Hf3N (space group P21/m) by DFT (r2SCAN) -> energy of formation -1.01 eV/atom
LiGaTe2 (space group Pna21) by hybrid DFT (HSE06) -> energy of formation -0.75 eV/atom
MgIn2Ga (space group R3m, #160) by DFT (r2SCAN) -> energy of formation -0.09 eV/atom
GaTi2SiN5 (space group P21/c, #14) by DFT (r2SCAN) -> energy of formation -1.29 eV/atom
SrCuScF6 (space group P-1, #2) by DFT (r2SCAN) -> energy of formation -3.56 eV/atom
HfInGa2 (space group P2/m, #10) by DFT (r2SCAN) -> energy of formation -0.35 eV/atom
MoNi4 (space group I4/m) by DFT (r2SCAN) -> energy of formation -0.04 eV/atom
Au2TaSbO6 (space group C2/m, #12) by SCAN -> energy of formation -1.47 eV/atom
Ni2Fe3Te3 (space group Cmcm) by DFT (r2SCAN) -> energy of formation 0.14 eV/atom
NiAuSn2Bi4 (space group P21/m, #11) by r2SCAN+rVV10 -> energy of formation -0.08 eV/atom
V2Cr4Ga3N3 (space group I4mm, #107) by DFT (r2SCAN) -> energy of formation -0.54 eV/atom
CuMoO4-III (space group P-1, #2) by DFT (r2SCAN) -> energy of formation -1.66 eV/atom; vs measured: formation enthalpy = -225 kcal/mol (298 K)
Sr3LaWN5 (space group P21/c, #14) by DFT (r2SCAN) -> energy of formation -1.20 eV/atom
Tm2S3 (space group P2/m, #10) by DFT (r2SCAN) -> energy of formation -2.32 eV/atom
K3BiO4 (space group P2/c, #13) by DFT (r2SCAN) -> energy of formation -1.44 eV/atom
CoSi9 (space group R-3m, #166) by DFT (r2SCAN) -> energy of formation -0.04 eV/atom
TaRhZn (space group P4/mmm, #123) by DFT (r2SCAN) -> energy of formation -0.39 eV/atom
HfZr2C (space group R-3m, #166) by DFT (r2SCAN) -> energy of formation -0.53 eV/atom
CuAl2O4 (space group P42/mcm, #132) by r2SCAN+U -> energy of formation -2.49 eV/atom; vs measured: CuAl2O4 (Fd-3m): formation enthalpy = -1824 kJ/mol (powder, DSC of the reaction with CO)
Sc(AsF6)F2 (space group P-1, #2) by r2SCAN+rVV10 -> energy of formation -3.06 eV/atom
YMn2GaZr2N6 (space group Cm) by hybrid DFT (HSE06) -> energy of formation -1.12 eV/atom
GaZr2MoN5 (space group P1) by DFT (r2SCAN) -> energy of formation -1.19 eV/atom
LuCoTl2 (space group Pmma) by DFT (r2SCAN) -> energy of formation -0.12 eV/atom
V5Sn2Sb (space group I4/mcm, #140) by DFT (r2SCAN) -> energy of formation -0.04 eV/atom
Rb2SrMn4P4 (space group I4/mmm, #139) by r2SCAN+rVV10 -> energy of formation -0.80 eV/atom
La3AlO (space group Pm-3m, #221) by r2SCAN+rVV10 -> energy of formation -1.49 eV/atom
NaZnAl2N3 (space group Pbam, #55) by DFT (r2SCAN) -> energy of formation -0.94 eV/atom
ZnSi2O5 (space group P21) by DFT (r2SCAN) -> energy of formation -2.67 eV/atom
MnTi2GeO6 (space group R-3, #148) by r2SCAN+U -> energy of formation -2.65 eV/atom
Al4O5 (space group P-1) by DFT (r2SCAN) -> energy of formation -2.99 eV/atom
LuNbO3 (space group P21, #4) by DFT (r2SCAN) -> energy of formation -3.29 eV/atom
MgAl3O (space group P3m1, #156), spin-unpolarized by DFT (r2SCAN) -> energy of formation -1.08 eV/atom